Computed values

Calculations on alpha-Ta2C (P-3m1) with DFT-PBEsol yield a volume of 14 Å³/atom. In the lab, Ta2C (P-3m1) shows a volume of 13.77 Å³/atom (293 K, diffraction).